Calculations on Cd3Hg2S4Se (11-20) (R3m) (slab thickness = 6.4 Å) with MACE-MPA-0+D3(BJ) (machine-learned potential) yield a surface formation energy of 0.47 J/m².
Calculations on Cu2Sb-type MnAlGe (P4/nmm) with SevenNet-0 (machine-learned potential) yield a volume per atom of 15.1 Å^3/atom. Experimentally, it has a volume of 15.15 Å³/atom (diffraction).
Calculations on the Bi_{Si} defect in Ag2O6SiTe (R3) (1/4 substitution) with r²SCAN (remark: doubtful: it includes the strain energy of another functional's geometry) yield a substitution energy E_sub of 6.69 eV.
Calculations on F2LiRb (001) (C2/c) (slab thickness = 11.6 Å) with GGA-PBEsol yield a surface formation energy of 0.40 J/m².
Calculations on the Zr_{Bi} defect (site 1 of 2) in Bi2GeSb2Te7 (P3m1) (25% Zr doping) with rev-vdW-DF2 yield a unit cell dimension a of 4.299 angstrom, a c-axis lattice parameter of 24.01 angstrom, a mean dopant–neighbour distance over the 6 closest atoms of 2.981 angstrom and a volumetric strain based on volume per atom of -1.410 %.
Calculations on AlCdInO4 (R3m) with GGA-PBE yield a unit cell dimension a of 3.357 angstrom and a c-axis lattice parameter of 27.22 angstrom.
With LDA, we obtain for P substituting for Se (site 3 of 3) in SnGeSSe3 (P3m1) (1 in 12) (remark: doubtful: it includes the strain energy of another functional's geometry) a substitution energy E_sub of 1.51 eV.
Calculations on Ge3Si (P-4m2) with LDA yield a volume per atom of 21.6 Å^3/atom.